Computed values

Compound  Symmetry  System  Method  Remark  Result  measured
3R-MoSSe  R3m  -  optB88-vdW  -  mean atomic volume 19.9 Å3/atom  -
In₃AlP₂As₂  No. 25  ε_biax = +1.5% in the (001) plane  PET-OMat-S (machine-learned potential)  -  mean atomic volume 26.7 Å3/atom  -
t-ZrO₂  -  ε_biax = -3.6% in the (001) plane  GW (G0W0@PBE)  -  calculated band-gap energy 5.92 eV  unstrained ZrO2 (tetragonal, P42/nmc): band gap = 5.8 eV
InB₂As₃  No. 164  -  PBE+D3(BJ)  -  E_form 0.26 eV per atom  -
CoAl₂  No. 139  -  DFT-LDA  without LO-TO splitting  highest Γ-point phonon frequency 476 cm⁻¹  -
TiSi₃O₈  No. 65  ε_biax = -0.8% in the (100) plane  rigid-ion Morse (force field)  -  mean atomic volume 8.8 Å3/atom  -
fcc Ir  Fm-3m  at 5 GPa  GFN1-xTB (tight binding)  -  mean atomic volume 14.9 Å3/atom  Ir (Fm-3m) at ambient pressure: volume = 14.15 Å³/atom (diffraction)
AlScO3  C2/m  -  MACE-MPA-0 (machine-learned potential)  -  shear modulus (VRH average) 80.97 GPa; aggregate Young's modulus Y (VRH) 207.9 GPa  AlScO3 (perovskite, Pnma): shear modulus = 140 GPa (isotropic aggregate)
NaFeF₃  No. 63  ε_biax = +1% in the (010) plane  GGA-PBE  -  net magnetization 0.80 μB per atom  -
Pb5Zr3Ti2O15  R3m  +2.4% biaxial strain in the (0001) plane  GGA-PBE  -  cell parameter a 5.952 Å; unit-cell edge length c 35.79 Å; D_calc 7.467 g/cc; mean distance to the closest neighbouring atom 2.081 Å; minimum first-shell distance around O 1.881 Å; distance from oxygen to the furthest atom in its first coordination sphere 2.445 Å  -
Rb4AgInH8  Cmmm  -  GGA-PBE  -  average DOS within approximately ±0.4 eV of the Fermi level 0.331 states/eV per atom  -
tetragonal SrCuO₂  -  -  DFT-LDA  -  D_calc 6.063 g/cc; mean distance to the closest neighbouring atom 2.085 Å; cell parameter a 3.852 Å; unit-cell edge length c 3.381 Å; ⟨dNN⟩ (Sr site, 8-fold coordination) 2.563 Å  a = 3.926, c = 3.432 Å (powder); SrCuO2 (Cmcm): density = 5.32 g/cm³ (single crystal, X-ray density)
HfZrSe4  Pc  -  PET-OMat-S (machine-learned potential)  -  mean atomic volume 23.4 Å3/atom  -
Fe₂GaO₄  No. 74  ε_biax = +1.2% in the (001) plane  GGA-PBE  -  net magnetization 0.06 μB per atom  unstrained Fe2GaO4 (spinel, Fd-3m): saturation moment per atom = 0.679 μB (quenched)
CdHgTe₂  No. 156  pressure: 2 GPa  GGA-PBE  -  mean atomic volume 34.5 Å3/atom  -
Cs3Ni2O4  F222  -  PBE+U  -  E_form -1.07 eV per atom  -